Simulation summary

tetragonal ZrHfO4 in I-4m2, No. 119, +1.5% biaxial strain in the (001) plane by GGA-PBEsol -> lowest optical phonon at the zone centre (negative if imaginary) 128.4 cm⁻¹, mean electronic relative permittivity 4.325, long-wavelength refractive index (mean over directions) 2.080, birefringence (extraordinary less ordinary index) -0.031
hexagonal lutetia in P6/mmm, No. 191 by GW (G0W0@PBE) (remark: doubtful) -> computed band gap 2.1 eV; vs experiment: Lu2O3 (Ia-3): band gap 5.5 eV (optical edge)
orthorhombic SnGeSi2O8 in Cmm2, No. 35, -2% biaxial strain in the (001) plane by LAK -> hole mass (harmonic mean over directions) 1.399 m_e, energy relative to the unstrained cell 11.32 meV/atom, mean in-plane stress, positive in tension -9.666 GPa
tetragonal Pb2NbSnO6 in P4/mmm, No. 123 by rSCAN -> density of states within about 0.2 eV of the Fermi level 0.360 states/eV per atom
rhombohedral HfTa2Nb2N5 in R3m, No. 160 by PET-OMat-S (machine-learned potential) (remark: without LO-TO splitting) -> highest zone-center phonon frequency 536 cm-1
tetragonal niobium phosphide in I4_1md, No. 109 by AM05 -> elastic constant C44 105.7 GPa, Poisson's ratio (Hill average) 0.269, longitudinal speed of sound in a polycrystal 7.334 km/s, transverse speed of sound in a polycrystal 4.120 km/s, elastic Debye temperature 547.1 K; vs experiment: C44 109 GPa (tetragonal non-centrosymmetric, single crystal, 77 K, ultrasound pulse-echo)
rhombohedral copper antimony disulfide in R3m, No. 160 by GGA-PBEsol -> volume 21 Å³/atom; vs experiment: CuSbS2 (Pnma): volume 20.69 Å³/atom (diffraction)
rhombohedral HfTaVC2 in R3m, No. 160 by PET-OMat-S (machine-learned potential) -> lowest optical phonon at the zone centre (negative if imaginary) 104.7 cm⁻¹